DFT results

Al6YBN8 (space group #156) / PET-OMat-S (machine-learned potential) (remark: without LO-TO splitting) / highest phonon wavenumber at q = 0 (without LO–TO splitting): 1108 cm⁻¹
LuGaSn2 (space group P4/nmm) / HSE06 (remark: without LO-TO splitting) / highest phonon wavenumber at q = 0 (without LO–TO splitting): 160 cm⁻¹
Pb4CdSeTe4 (space group #44) / SevenNet-l3i5 (machine-learned potential) (remark: without LO-TO splitting) / highest phonon wavenumber at q = 0 (without LO–TO splitting): 148 cm⁻¹
ordered GaSe0.5S0.5 (space group #164) / rev-vdW-DF2 (remark: without LO-TO splitting) / highest phonon wavenumber at q = 0 (without LO–TO splitting): 329 cm⁻¹; vs observed: GaSe0.5S0.5 (alloy, layered hexagonal, P63/mmc): highest zone-centre phonon 340 cm⁻¹ (Raman spectroscopy)
Pt4Co4Ga (space group I4/mmm) / MACE-MPA-0 (machine-learned potential) (remark: without LO-TO splitting) / highest phonon wavenumber at q = 0 (without LO–TO splitting): 218 cm⁻¹
MgSc2Fe (space group P4/mmm), +2% biaxial strain in the (001) plane, other dimensions held / HSE06 (remark: without LO-TO splitting) / highest phonon wavenumber at q = 0 (without LO–TO splitting): 290 cm⁻¹
In2RuNiLa (space group #129) / PET-OMat-S (machine-learned potential) (remark: without LO-TO splitting) / highest phonon wavenumber at q = 0 (without LO–TO splitting): 219 cm⁻¹
ordered Hg0.5Zn0.5Se0.5Te0.5 (space group #9) / Stillinger-Weber (force field) (remark: without LO-TO splitting) / highest phonon wavenumber at q = 0 (without LO–TO splitting): 307 cm⁻¹
Sn3As4 (space group #215), external pressure of 3 GPa / r²SCAN (remark: without LO-TO splitting) / highest phonon wavenumber at q = 0 (without LO–TO splitting): 236 cm⁻¹
Cd5ZnS3Te3 (space group Cm) / MACE-MPA-0 (machine-learned potential) (remark: without LO-TO splitting) / highest phonon wavenumber at q = 0 (without LO–TO splitting): 254 cm⁻¹
PtLi8 (space group I4/mmm) / PET-OMat-S (machine-learned potential) (remark: without LO-TO splitting) / highest phonon wavenumber at q = 0 (without LO–TO splitting): 405 cm⁻¹
Ta2Ge3 (space group #12) / MACE-MPA-0 (machine-learned potential) (remark: without LO-TO splitting) / highest phonon wavenumber at q = 0 (without LO–TO splitting): 246 cm⁻¹
ordered In0.4Al0.6As0.2Sb0.8 (space group #8) / PET-OMat-S+D3(BJ) (machine-learned potential) (remark: without LO-TO splitting) / highest phonon wavenumber at q = 0 (without LO–TO splitting): 343 cm⁻¹
higher manganese silicide Mn4Si7, uniaxially strained by -1.6% along [001] / r²SCAN (remark: without LO-TO splitting) / highest phonon wavenumber at q = 0 (without LO–TO splitting): 553 cm⁻¹
LiCs2NF6 (space group #225), external pressure of 9 GPa / PET-OMat-S (machine-learned potential) (remark: without LO-TO splitting) / highest phonon wavenumber at q = 0 (without LO–TO splitting): 453 cm⁻¹
CS14 (space group #166), external pressure of 6 GPa / HSE06+D3(BJ) (remark: without LO-TO splitting) / highest phonon wavenumber at q = 0 (without LO–TO splitting): 1566 cm⁻¹
AgPd2Sr2 (space group #15) / PET-OMAD-S (machine-learned potential) (remark: without LO-TO splitting) / highest phonon wavenumber at q = 0 (without LO–TO splitting): 173 cm⁻¹
Mn2InGa (space group P4/mmm) / SevenNet-l3i5 (machine-learned potential) (remark: without LO-TO splitting) / highest phonon wavenumber at q = 0 (without LO–TO splitting): 200 cm⁻¹
CdBaSb2 (space group #129) / MACE-MPA-0 (machine-learned potential) (remark: without LO-TO splitting) / highest phonon wavenumber at q = 0 (without LO–TO splitting): 146 cm⁻¹
ordered Sn0.5Ge0.5Se2 (space group #112) / PBEsol (remark: without LO-TO splitting) / highest phonon wavenumber at q = 0 (without LO–TO splitting): 305 cm⁻¹
PbCu7 (space group #139) / PBEsol (remark: without LO-TO splitting) / highest phonon wavenumber at q = 0 (without LO–TO splitting): 232 cm⁻¹
Au7PdNi (space group #162) / EAM (force field) (remark: without LO-TO splitting) / highest phonon wavenumber at q = 0 (without LO–TO splitting): 172 cm⁻¹
AuBe5-type Ni5U / r²SCAN (remark: without LO-TO splitting) / highest phonon wavenumber at q = 0 (without LO–TO splitting): 407 cm⁻¹
In3AlO (space group Pm-3m) / r²SCAN (remark: without LO-TO splitting) / highest phonon wavenumber at q = 0 (without LO–TO splitting): 170 cm⁻¹